First-principles data

ordered In0.75Ga0.25Te0.375Se0.625 (space group No. 6) by LDA (remark: doubtful: it includes the strain energy of another functional's geometry) → formation enthalpy -0.37 eV/atom
ordered ZnSi0.75Ge0.25N2 (space group No. 1), neutral N vacancy (site 2 of 8), 32-atom cell by r²SCAN → total spin moment ms of the cell 0.998 μB, maximum local spin moment 0.154 μB
2H-WSe2 (space group P63/mmc), neutral Se vacancy, 24-atom cell, W-rich by SevenNet-0+D3(BJ) (machine-learned potential) → E_f 2.18 eV
CoNiAs2 (space group No. 58) by SevenNet-0 (machine-learned potential) → atomic volume 14.0 Å³/atom
Hf2TiN3 (space group Immm), (001) surface, 18.9 Å film by PBE → average nearest-neighbor distance ⟨dNN⟩ 2.182 angstrom, distance between the top and bottom atomic planes of the slab 17.24 angstrom, shortest interatomic distance 2.049 angstrom
2H β-gallium(II) selenide, 2D sheet, 3 layers by PBE+D3(BJ) → theoretical band gap Eg 1.29 eV; vs experiment: GaSe (P63/mmc): band gap = 3.0 eV (film, doped, 2 layers, 77 K, scanning tunnelling spectroscopy)
AlCu (space group P4/mmm), (110) surface, 18.0 Å film by PBE → average DOS within approximately ±0.2 eV of the Fermi level 0.339 states/eV per atom
ordered LaB2O4Br0.5Cl0.5 (space group No. 1) by r²SCAN → excess enthalpy over a mechanical mixture of P-1 LaB2O4Cl and P-1 LaB2O4Br 1.282 meV/atom
HfSnSe4 (space group No. 12), 2D sheet, 2 layers by PBE+D3(BJ) → theoretical band gap Eg 0.52 eV
2H-lead(II) iodide, 2D sheet, 2 layers by PBE+D3(BJ) → cleaving energy 0.20 J m⁻²
lanthanum hexaboride (space group No. 221), C at the B position, 1 in 24 by PBE+D4 (remark: doubtful: it includes the strain energy of another functional's geometry) → energy of substitution 1.37 eV
hafnium, slab cut parallel to the (10-10) plane, about 11 Å thick, with Ta for the outermost Hf by PBEsol → work function Φ 4.78 eV
Ge2PBr (space group Pmn21), sheet, 1 layer by HSE06@PBE → ionization energy 5.72 eV
tetralithium orthosilicate (space group No. 63) by PBE → atomic volume 9.2 Å³/atom
BiSb3Se3Te3 (space group No. 1), neutral Sb vacancy (next to 4 Se and 2 Te), 30-atom cell, from the pure elements by rev-vdW-DF2 (remark: doubtful) → E_f 1.47 eV
alpha-germanium monoselenide, 2D sheet, 2 layers by rev-vdW-DF2 → ionization energy 4.71 eV; vs experiment: GeSe (orthorhombic (GeS-type, Pnma)): ionisation energy = 5.47 eV (photoemission)
Ba3Ti2SnO9 (space group Cmm2) by r²SCAN → theoretical widest DOS gap near the Fermi level EF 2.854 eV, theoretical occupied-unoccupied gap 2.854 eV
In2AlP3 (space group P3m1), Hg substituting for In (site 2 of 2), 12.5% Hg by PBE → length of lattice vector a 4.083 angstrom, unit-cell parameter c 10.13 angstrom, avg. dopant–NN distance (4 neighbors) 2.563 angstrom, ΔV_atom/V_atom -0.370 %
PtPdNi2SiGe3 (space group Pm) by PBEsol → atomic volume 14.3 Å³/atom
CaMgF4 (space group No. 65) by PET-MAD-S 1.6 (machine-learned potential) → atomic volume 13.3 Å³/atom
C2Si3 (space group No. 8), B at the Si position (site 2 of 6), 8.33% B by GFN1-xTB (tight binding) → average DOS within approximately ±0.4 eV of the Fermi level 0.053 states/eV per atom
Li3Cd (space group No. 225) by PET-OMAD-S (machine-learned potential) → atomic volume 17.7 Å³/atom
ordered Sn0.625Si0.375 (space group No. 215) by RPBE → formation enthalpy 0.15 eV/atom
Al3AsSb2(010) surface (space group No. 44), 12.7 Å film by HSE06 → CBM depth below vacuum 4.00 eV